CdZnSSe (Pmc21) (-1.2% uniaxial strain along [010]) was studied in PBEsol (remark: without LO-TO splitting), where its highest Γ-point phonon frequency equals 284 cm⁻¹.

Ir₂RuWO₈ (Cmmm) (+1% equibiaxial strain in (010)) was studied in PBE, where its a equals 6.568 Å, its unit-cell edge length b equals 6.609 Å, its unit cell dimension c equals 6.250 Å, its theoretical density equals 9.760 g/cc, its ⟨d_NN⟩ equals 1.975 Å and its shortest bond length from Ir to its first coordination sphere equals 2.014 Å.

A two-dimensional crystal of ordered W₀.₅Mo₀.₅Te₂ (both in-plane lattice constants changed by -2%) was studied in PBEsol, where its electron affinity equals 3.63 eV.

Pb2CaCl6 (I4/mmm) was studied in r2SCAN (remark: doubtful: it includes the strain energy of another functional's geometry), where its formation enthalpy equals -1.66 eV per atom.

Within PET-MAD-S 1.6+D3(BJ) (machine-learned potential), ordered ZnS₀.₆Se₀.₄ (R3m) is found to have a formation enthalpy of -0.97 eV per atom.

Within r2SCAN, TiSiC2 (P3m1) is found to have an average electron effective mass of 0.29 m_0.

When Fe2B (CuAl2 type, I4/mcm) is measured, a = 5.109, c = 4.248 Å. When Fe2B (I4/mcm) is measured, the density is 7.43 g/cm³. Fe₂B (diiron boride) (I4/mcm) (ferromagnetic order) was studied in LDA, where its a equals 4.944 Å, its unit cell dimension c equals 4.042 Å, its theoretical density equals 8.236 g/cc and its ⟨d_NN⟩ equals 2.081 Å.

When TiO2 (anatase, I41/amd) is measured, the electron mass is 1 m_e (single crystal). cubic titanium dioxide (Fm-3m) was studied in SCAN, where its average electron effective mass equals 0.81 m_0.

Within PBE, L10 CuNi (+3% equibiaxial strain in (100)) is found to have a mean carrier speed at the Fermi energy of 2.691 10⁵ m/s and a strain energy of 16.56 meV atom⁻¹.

As measured, unstrained Ag2PbO2 (C2/c) has a volume of 17.34 Å³/atom (diffraction). Ag₂PbO₂ (silver plumbite) (C2/c) (-1.5% equibiaxial strain in (001)) was studied in PBE, where its volume per atom equals 18.4 Å³/atom.

ordered Rb₀.₅K₀.₅Cl (P4/mmm) was studied in PBE+D3(BJ), where its static k value equals 5.3.

KBiS2 (R-3m) was studied in MACE-MPA-0 (machine-learned potential), where its formation enthalpy equals -0.81 eV per atom.

YPb2TaO6 (Amm2) (+1.5% uniaxial strain along [010]) was studied in PET-OMAD-S (machine-learned potential), where its lowest optical-branch frequency at the BZ center (negative for an imaginary mode) equals 42.01 cm⁻¹.

Within PET-OMat-S (machine-learned potential), Pd3NiGeSi3 (Pm) is found to have a lowest optical-branch frequency at the BZ center (negative for an imaginary mode) of 93.32 cm⁻¹.

Within PBEsol, ordered Sn₀.₅Ge₀.₅O₂ (Cmmm) (remark: without LO-TO splitting) is found to have a highest Γ-point phonon frequency of 774 cm⁻¹.

NbBiLi₂O₆ (Fm-3m) was studied in LDA+U, where its average electron effective mass equals 0.28 m_0.

Within r2SCAN+rVV10, Bi₂Ag (R-3m) is found to have a volume per atom of 26.6 Å³/atom.

W4SeS7 (R3m) was studied in LDA, where its volume per atom equals 17.5 Å³/atom.

In experiments on AlGaO3 (alloy, R-3c), the band gap is 6.45 eV (film, XPS energy-loss onset). AlGaO₃ (R-3) (+1.5% equibiaxial strain in (0001)) was studied in HSE06@PBE, where its calculated lowest direct band-gap energy E_dir equals 5.157 eV.

Within PBE+U, SrFe3Ge4O12 (C2) is found to have a net magnetic moment μ of 0.20 μB/atom.

Within PBEsol, Ru₂PbSrO₆ (Amm2) is found to have a volume per atom of 12.0 Å³/atom.

NbTi₃N₄ (I4/mmm) (+1% equibiaxial strain in (110)) was studied in PBE, where its a equals 4.305 Å, its unit cell dimension c equals 8.674 Å, its theoretical density equals 6.045 g/cc, its ⟨d_NN⟩ equals 2.144 Å, its shortest bond length from Ti to its first coordination sphere equals 2.130 Å and its maximum distance from Ti to its first-shell neighbors equals 2.169 Å.

Within PET-MAD-S 1.6 (machine-learned potential), SnTi₂WS₈ (C2/m) is found to have a volume per atom of 20.5 Å³/atom.

NiCo₃Fe₄ (Pmm2) was studied in SevenNet-l3i5 (machine-learned potential), where its G_VRH equals 66.30 GPa and its VRH Young's modulus equals 166.7 GPa.